Simulation summary

Crystal  Space group  System  Functional  Result  measured
LaOsGe3  I4mm  (103) surface  GGA-PBEsol  surface energy 1.41 J/m2  -
LaN₄PZn₂  #121  -  an estimate of Ce³⁺'s light (PBEsol ΔSCF and a learned potential's force constants)  estimated Stokes shift of Ce³⁺ 0.13 eV; estimated width of each of Ce³⁺'s two emission bands at 300 K 151 meV  -
Fe₃GaSi₂  #191  -  r²SCAN  density 6.02 g/cm³; energy above competing phases 13 meV/atom; cohesive energy 4.57 eV/atom; states at Fermi level 0.26 per eV per atom  -
BaPd2PbAs  P4/nmm  (110) surface  r²SCAN  surface energy 0.65 J/m2  -
Cu₂Ti  #63  spin-paired calculation  r²SCAN  formation energy -0.11 eV/atom  -
O₄Ti₂V  #12  -  r²SCAN+U  magnetisation 0.00 T; lead of parallel spins over the best other order -129 meV per magnetic atom  -
OSc₂Zn  #166  -  HSE  calculated band gap 0.00 eV  -
Co₆FeMn₅  #65  (010)-oriented surface  RPBE  adsorption energy of H by RPBE -0.65 eV; adsorption energy of Cl by RPBE -1.48 eV; adsorption energy of H less that of Cl by RPBE 0.83 eV  -
Ca₃MnO₄  #12  -  r²SCAN+U  calculated least direct gap 3.48 eV  -
MnRh5Zn6  Immm  (011) surface  r²SCAN  work function 4.04 eV  -
Y2CS  P63/mmc  -  r²SCAN  magnetic moment 0.00 μB/atom  -
zinc-blende MgTe  -  substitutional Bi on the Te site  the study of a defect (r²SCAN+rVV10, against HSE06's band edges)  defect's formation energy in mid-gap, under the growth that favours it 1.12 eV  -
Fe15NiP64  C2  -  r²SCAN  magnetic moment 0.00 μB/atom  -
InLa₂Te  #123  (212)-oriented surface  r²SCAN  work function 3.16 eV  -
gamma′-GaSe  R-3m  -  r²SCAN+rVV10  volume 24.6 Å³/atom  GaSe (P63/mmc): volume = 24.13 Å³/atom (diffraction)
Al₂Se₂Te  #166  -  r²SCAN+rVV10  calculated band gap 0.00 eV  -
LiCa2Cu2  Cmmm  -  GGA-PBEsol  magnetic moment 0.00 μB/atom  -
Co₇O₄₈SnSr₁₆Te₈  #2  -  r²SCAN+U  density 6.00 g/cm³; energy above competing phases 35 meV/atom  -
Al₂MgS₄  #164  -  HSE  calculated least direct gap 3.18 eV  Al2MgS4 (Pnma): band gap = 4.14 eV (single crystal, 300 K, optical energy gap)
LiMn3O6  I41/amd  neutral O vacancy, O-rich  r²SCAN  formation energy 2.43 eV  -
FeAl  Pm-3m  no spin  r²SCAN  formation energy -0.07 eV/atom  FeAl (Pm-3m): formation enthalpy = -51.04 kJ/mol (298 K)
BaCaCl₄  #13  -  a hybrid's calculation of manganese's light (HSE06 ΔSCF on r²SCAN+U's structure, scaled to measurement)  energy of Mn²⁺'s emission 2.126 eV  -
InPt₂Sn  #194  (112̄0)-oriented surface  r²SCAN  surface energy 0.97 J/m2  -
Al₃GaSb₄  #215  (100)-oriented surface  RPBE  adsorption energy of CO by RPBE -0.10 eV  -